monoclinic ordered Zr0.25Ti0.75Si0.5Ge0.5 (space group Pm) | r2SCAN | cell volume per atom: 16.2 A^3/atom
A15 Zr3Au | MACE-MPA-0 (machine-learned potential) | cell volume per atom: 20.6 A^3/atom [lab value: volume = 20.64 Å³/atom (diffraction)]
orthorhombic ordered AgIn0.5Ga0.5Te2 (space group Ama2), -1% biaxial strain in the (001) plane | PET-OMAD-S (machine-learned potential) | cell volume per atom: 31.7 A^3/atom
rhombohedral MgB2ZrO6 (space group R-3), -2.25% biaxial strain in the (0001) plane | PET-OMat-S (machine-learned potential) | cell volume per atom: 9.9 A^3/atom
rhombohedral Ta4VC5 (space group R-3m) | PBE | cell volume per atom: 10.8 A^3/atom
orthorhombic MnGeP3 (space group Pnma) | PBE | cell volume per atom: 16.4 A^3/atom
wurtzite AlSb (space group P63mc) | PBEsol | cell volume per atom: 29.1 A^3/atom [lab value: AlSb (F-43m): volume = 28.86 Å³/atom (diffraction)]
orthorhombic Ti3CoPd2Ge3 (space group Amm2), -1% uniaxial strain along [001] | PBE | cell volume per atom: 15.1 A^3/atom